1. PdSe2 (Pa-3): DFT-r2SCAN min. optical phonon freq. at Γ (imag. as negative) 72.12 cm^-1
2. WSnSeTe3 (P3m1), lattice fixed to that of WReSeTe3: PBE+D3(BJ) mean nearest-neighbor separation 2.798 angstrom, average of the 6 shortest interatomic distances from the Sn site 3.009 angstrom
3. Rb2MgZnF6 (P4/mmm): DFT-PBEsol average electron effective mass 0.52 m0
4. Ti2SiGe3 (C2), -1% [001] uniaxial strain: DFT-r2SCAN mean density of states in a window of roughly ±0.2 eV centred on E_F 0.329 states/eV per atom, energy difference ΔE with respect to the unstrained lattice 1.374 meV per atom, tension-positive uniaxial stress -2.800 GPa
5. ScIn2GaO6 (R3): WC (remark: doubtful) directionally averaged hole effective mass (harmonic mean) 1.709 m0
6. Pb2HfNbO6 (P4/mmm): DFT-PBE cell volume per atom 14.0 Å³/atom
7. Re2WMoO12 (P4mm): DFT-PBEsol cell volume per atom 13.4 Å³/atom
8. SnGe2O6 (C2), (010) biaxial strain, ε = +1%: DFT-PBE (remark: doubtful) directionally averaged hole effective mass (harmonic mean) 5.205 m0
9. TiTaSnSe6 (P3m1), at 4 GPa: DFT (LDA) mean density of states in a window of roughly ±0.2 eV centred on E_F 0.355 states/eV per atom
10. Zr3Si3N8 (R3), (0001) biaxial strain, ε = -2.4%: HSE06@PBE calculated smallest direct gap 3.920 eV
11. Sc2ZnAl (P4/mmm): SevenNet-l3i5 (machine-learned potential) formation energy -0.45 eV atom⁻¹
12. TiMoN2F4 (Amm2): r2SCANh calculated smallest direct gap 2.575 eV
13. BaSrTi2O6 (Fm-3m), (001) biaxial strain, ε = +2.4%: MACE-MPA-0 (machine-learned potential) energy difference ΔE with respect to the unstrained lattice 13.80 meV per atom, mean in-plane stress σ_∥ (positive = tensile) 6.918 GPa
14. Al4Sb3As (P-43m): DFT-PBEsol average electron effective mass 0.17 m0
15. NbWTe4 (P-6m2), (0001) biaxial strain, ε = -2%: DFT-r2SCAN mean density of states in a window of roughly ±0.2 eV centred on E_F 0.563 states/eV per atom
16. FeNiH4 (Cmmm): optB88-vdW magnetization M 0.38 μB/atom
17. AuNiBi2 (P-3m1): vdW-DF-C09 min. optical phonon freq. at Γ (imag. as negative) 78.40 cm^-1
18. gamma-Si3N4 (Fd-3m): HSE06@PBE calculated VBM–CBM gap 4.74 eV [expt.: band gap 4.8 eV (cubic spinel, powder, soft X-ray absorption and emission spectroscopy)]
19. tetragonal LaVO4 (I4_1/amd), (100)-plane biaxial strain: +3%, cell clamped out of plane: DFT-r2SCAN mean nearest-neighbor separation 1.854 angstrom, distance from lanthanum to the closest atom in its first coordination shell 2.479 angstrom, longest La–neighbour distance in the first coordination sphere 2.629 angstrom
20. CdZnS2 (P3m1), (10-10) biaxial strain, ε = +1.2%: mBJ directionally averaged hole effective mass (harmonic mean) 0.849 m0
21. Ni2InSn (Fm-3m): PW91 mean density of states in a window of roughly ±0.2 eV centred on E_F 0.306 states/eV per atom, mean Fermi speed 8.491 10⁵ m/s
22. Cu2AlGaO4 (P-3m1): DFT-PBE (remark: without LO-TO splitting) highest-frequency Γ mode without LO–TO splitting 752 cm^-1
23. GeSi3 (P2/m), +2.4% biaxial strain in the (001) plane, other dimensions held: PET-MAD-S 1.6 (machine-learned potential) min. optical phonon freq. at Γ (imag. as negative) 90.91 cm^-1
24. 4H-SrMnO3, +1.6% [1-100] uniaxial strain: CHGNet 0.3.0 (machine-learned potential) (remark: not the ground state) energy difference ΔE with respect to the unstrained lattice 1.176 meV per atom, tension-positive uniaxial stress 1.962 GPa
25. HfTiO4 (C2/m), (001) biaxial strain, ε = +0.8%: DFT-PBEsol a-axis lattice constant 10.84 angstrom, lattice parameter b 3.909 angstrom, length of lattice vector c 7.710 angstrom, mass density 6.354 g/cm³, mean nearest-neighbor separation 1.963 angstrom, distance from titanium to the closest atom in its first coordination shell 1.925 angstrom [expt.: unstrained HfTiO4 (Pbcn): density 7.21 g/cm³]
26. MnP-type FeAs, (100) biaxial strain, ε = +0.75%: DFT-PBEsol longest As–neighbour distance in the first coordination sphere 2.470 angstrom, strain component in the direction normal to (100) -0.589 %
27. NbSn2 (Fddd), +0.5% [010] uniaxial strain: DFT (LDA) longest Nb–neighbour distance in the first coordination sphere 2.919 angstrom, mean ε_trans -0.155 %
28. CaMn2Se3 (P-3m1): PET-OMat-S (machine-learned potential) (remark: not the ground state; without LO-TO splitting) highest-frequency Γ mode without LO–TO splitting 238 cm^-1
29. rutile HfO2, (001)-plane biaxial strain: +2%, cell clamped out of plane: PET-MAD-S 1.6+D3(BJ) (machine-learned potential) energy difference ΔE with respect to the unstrained lattice 14.21 meV per atom, mean in-plane stress σ_∥ (positive = tensile) 8.678 GPa
30. SrYGaO4 (I4mm), at 4 GPa: DFT-PBE a-axis lattice constant 3.800 angstrom, length of lattice vector c 12.18 angstrom, mass density 5.859 g/cm³, mean nearest-neighbor separation 2.063 angstrom, distance from oxygen to the closest atom in its first coordination shell 1.908 angstrom, longest O–neighbour distance in the first coordination sphere 2.312 angstrom
31. CuAl5 (P-3m1), uniaxial ε_[0001] = -4.5%, ε_⊥ = 0: DFT-PBEsol min. optical phonon freq. at Γ (imag. as negative) 33.59 cm^-1
32. NiTiO3 (R3c): rigid-ion Morse (force field) cell volume per atom 10.2 Å³/atom [expt.: NiTiO3 (R-3): volume 10.08 Å³/atom (diffraction)]